Calculated properties

revTPSS run on ThNBr (space group P4/nmm, #129) finished: density ρ = 8.51 g/cm³
DFT (PBEsol) run on NdLu₃Ti₄O₁₄ (space group R32, #155) finished: modulus of elasticity in shear = 70 GPa, modulus of elasticity = 182 GPa
r²SCAN+rVV10 run on MgAl₂SiN₄ (space group P2₁, #4) finished: magnetization M = 0.00 μB per atom
r²SCAN+rVV10 run on CaAg₂ (space group Imma, #74) finished: magnetization M = 0.00 μB per atom
HSEsol run on HgBe₃Te₄ (space group I-42m, #121) finished: volume = 24.5 Å³ per atom
r²SCAN+U+rVV10 run on layered LiCoO₂ finished: bulk modulus B_0 = 169 GPa [measured: bulk modulus 149 GPa (powder, high-pressure X-ray diffraction)]
r²SCAN+rVV10 run on TeSe₅ (1-11) surface (space group P1, #1) finished: E_surf = 0.24 J m-2
r2SCAN meta-GGA run on HfPdGe (space group F-43m, #216) finished: volume = 18.9 Å³ per atom